First-principles data

Q: What does r2SCAN give for Hf2InC MAX phase?
A: The lattice parameter along the a axis is 3.310 Å, the unit cell dimension c is 14.78 Å, the theoretical density is 11.46 g/cm³ and the avg. NN distance rNN is 2.481 Å.
As measured, it has a = 3.309, c = 14.723 Å (powder) and a density of 11.57 g/cm³ (theoretical density from lattice parameters).

Task: estimate the r2SCAN+rVV10 result for HfSnTe4 in Cmc21, no. 36.
Answer: lattice parameter along the a axis 4.060 Å, length of lattice vector b 16.43 Å, unit cell dimension c 11.45 Å, theoretical density 7.025 g/cm³ and avg. NN distance rNN 2.833 Å

Q: What does r2SCAN+D3(BJ) give for Cu2V2Se3S3 in Pm?
A: The lattice parameter along the a axis is 6.536 Å, the length of lattice vector b is 3.287 Å, the unit cell dimension c is 8.878 Å, the theoretical density is 5.255 g/cm³, the avg. NN distance rNN is 2.361 Å and the β angle of the conventional unit cell is 111.4 deg.

Q: What does r2SCAN+D3(BJ) give for C2H6Br2SSe in P21/c, no. 14?
A: The lattice parameter along the a axis is 6.529 Å, the length of lattice vector b is 6.945 Å, the unit cell dimension c is 16.14 Å, the theoretical density is 2.779 g/cm³, the avg. NN distance rNN is 1.497 Å and the β angle of the conventional unit cell is 100.7 deg.
When it is measured, a = 6.518, b = 6.895, c = 16.17 Å (single crystal, 100 K, single-crystal X-ray diffraction, on the paper's own axes).

Task: estimate the r2SCAN result for Au7Al in Fm-3m.
Answer: lattice parameter along the a axis 8.200 Å, theoretical density 16.93 g/cm³ and avg. NN distance rNN 2.899 Å

Q: What does r2SCAN give for Ga4NAs2P in R3m, no. 160 (at 7.5 gigapascals)?
A: The lattice parameter along the a axis is 3.690 Å, the unit cell dimension c is 36.35 Å, the theoretical density is 5.506 g/cm³, the avg. NN distance rNN is 2.197 Å, the d_min(As–first shell) is 2.320 Å and the maximum first-shell bond length around arsenic is 2.382 Å.

Q: What does HSE06 give for ordered MgSe0.125Te0.875 in Fmm2, no. 42?
A: The lattice parameter along the a axis is 9.041 Å, the length of lattice vector b is 18.09 Å, the unit cell dimension c is 12.77 Å, the theoretical density is 3.710 g/cm³, the avg. NN distance rNN is 2.729 Å and the d_min(Se–first shell) is 2.604 Å.

Q: What does HSE06 give for Fr2NiH4 in I4/mmm (at 4.5 GPa)?
A: The lattice parameter along the a axis is 5.740 Å, the unit cell dimension c is 8.278 Å, the theoretical density is 6.196 g/cm³, the avg. NN distance rNN is 1.926 Å, the d_min(Fr–first shell) is 2.943 Å and the maximum first-shell bond length around francium is 2.943 Å.

Task: estimate the PBE+U result for LiYCr2O6 in Pmn21.
Answer: lattice parameter along the a axis 7.401 Å, length of lattice vector b 5.443 Å and unit cell dimension c 5.154 Å

Q: What does PBEsol give for tetragonal SrTiO3?
A: The lattice parameter along the a axis is 5.496 Å, the unit cell dimension c is 7.816 Å, the theoretical density is 5.162 g/cm³ and the avg. NN distance rNN is 2.088 Å.
In experiments on it, a = 5.511, c = 7.796 Å (diffraction). In experiments on SrTiO3 (Pm-3m), the density is 5.13 g/cm³ (synthetic).

Task: estimate the r2SCAN result for SrIr2In9 in P6/mmm, no. 191 (under biaxial strain of -2.4% in the (11-20) plane).
Answer: lattice parameter along the a axis 8.826 Å, unit cell dimension c 4.153 Å, theoretical density 8.726 g/cm³, avg. NN distance rNN 2.821 Å, d_min(Sr–first shell) 3.660 Å and maximum first-shell bond length around strontium 4.567 Å

Task: estimate the HSE06 result for RbPbRhF6 in F-43m, no. 216 (at 4 gigapascals).
Answer: lattice parameter along the a axis 7.980 Å, theoretical density 6.659 g/cm³, avg. NN distance rNN 2.147 Å, d_min(Rh–first shell) 1.954 Å, maximum first-shell bond length around rhodium 1.954 Å and volumetric change -7.442 %

Q: What does r2SCAN give for Co21Ga2B6 in Fm-3m, no. 225 (at 4 gigapascals)?
A: The lattice parameter along the a axis is 10.34 Å, the theoretical density is 8.667 g/cm³, the avg. NN distance rNN is 2.093 Å, the d_min(B–first shell) is 2.036 Å, the maximum first-shell bond length around boron is 2.081 Å and the volumetric change is -1.629 %.

Q: What does PBEsol give for SrZnF4 in I41/a?
A: The lattice parameter along the a axis is 5.433 Å, the unit cell dimension c is 11.64 Å, the theoretical density is 4.429 g/cm³ and the avg. NN distance rNN is 2.015 Å.
Experimentally, it has a = 5.448, c = 11.657 Å (diffraction).

Task: estimate the r2SCAN result for TaAlSi in P21/m, no. 11 (under biaxial strain of +0.75% in the (010) plane).
Answer: lattice parameter along the a axis 8.740 Å, length of lattice vector b 3.615 Å, unit cell dimension c 11.77 Å, theoretical density 8.431 g/cm³, avg. NN distance rNN 2.593 Å and d_min(Al–first shell) 2.592 Å

Q: What does PBEsol give for La4Rh2Cu3Au in Cm, no. 8?
A: The lattice parameter along the a axis is 10.22 Å, the length of lattice vector b is 4.017 Å, the unit cell dimension c is 11.29 Å, the theoretical density is 8.759 g/cm³, the avg. NN distance rNN is 2.707 Å and the β angle of the conventional unit cell is 110.0 deg.

Q: What does HSE06+D3 give for C7BrF4N in Pna21, no. 33 (at 4 gigapascals)?
A: The lattice parameter along the a axis is 13.18 Å, the length of lattice vector b is 7.978 Å, the unit cell dimension c is 5.893 Å, the theoretical density is 2.723 g/cm³, the avg. NN distance rNN is 1.349 Å and the d_min(Br–first shell) is 1.842 Å.
Experiment gives C7BrF4N (Pna21) a = 14.674, b = 8.28, c = 6.137 Å (180 K, X-ray diffraction, on the paper's own axes).

Q: What does r2SCAN+D3(BJ) give for Bi3Se4 in R-3m, no. 166 (+2% [0001] uniaxial strain)?
A: The lattice parameter along the a axis is 4.304 Å, the unit cell dimension c is 38.52 Å, the theoretical density is 7.602 g/cm³, the avg. NN distance rNN is 2.902 Å, the d_min(Se–first shell) is 2.847 Å and the maximum first-shell bond length around selenium is 3.179 Å.
Experiment gives unstrained Bi3Se4 (R-3m) a = 4.29, c = 41.1 Å.

Task: estimate the HSE06+D3 result for C14H24Ge2 in C2/m (at 2 GPa).
Answer: lattice parameter along the a axis 13.45 Å, length of lattice vector b 10.19 Å, unit cell dimension c 5.381 Å, theoretical density 1.596 g/cm³, avg. NN distance rNN 1.133 Å and d_min(H–first shell) 1.080 Å

Task: estimate the PBEsol result for Ag3In2Sn2 in I4mm (+1% biaxial strain in the (001) plane).
Answer: lattice parameter along the a axis 3.395 Å, unit cell dimension c 26.14 Å, theoretical density 8.714 g/cm³, avg. NN distance rNN 2.970 Å, d_min(Ag–first shell) 2.820 Å and maximum first-shell bond length around silver 3.583 Å

Task: estimate the r2SCAN+D3(BJ) result for C8H12O4 in P-1 (at 8 GPa).
Answer: lattice parameter along the a axis 5.262 Å, length of lattice vector b 5.397 Å, unit cell dimension c 5.825 Å, theoretical density 1.872 g/cm³, avg. NN distance rNN 1.114 Å and d_min(O–first shell) 0.973 Å

Q: What does r2SCAN+rVV10 give for Zr2HfS2Se4 in P3m1, no. 156 (under biaxial strain of -0.75% in the (0001) plane)?
A: The lattice parameter along the a axis is 3.708 Å, the unit cell dimension c is 18.34 Å, the theoretical density is 5.634 g/cm³, the avg. NN distance rNN is 2.622 Å, the d_min(Hf–first shell) is 2.544 Å and the maximum first-shell bond length around hafnium is 2.670 Å.

Task: estimate the PBEsol result for alpha-Zn3P2 in P42/nmc.
Answer: lattice parameter along the a axis 7.969 Å, unit cell dimension c 11.22 Å, theoretical density 4.810 g/cm³ and avg. NN distance rNN 2.339 Å
Experimentally, Zn3P2 (P42/nmc) has a = 8.097, c = 11.45 Å (tetragonal) and a density of 4.55 g/cm³ (288 to 298 K).

Task: estimate the rVV10 result for XeC2O4F2 in C2/m, no. 12 (at 1.5 gigapascals).
Answer: lattice parameter along the a axis 6.121 Å, length of lattice vector b 9.693 Å, unit cell dimension c 4.642 Å, theoretical density 3.108 g/cm³, avg. NN distance rNN 1.466 Å and d_min(F–first shell) 2.055 Å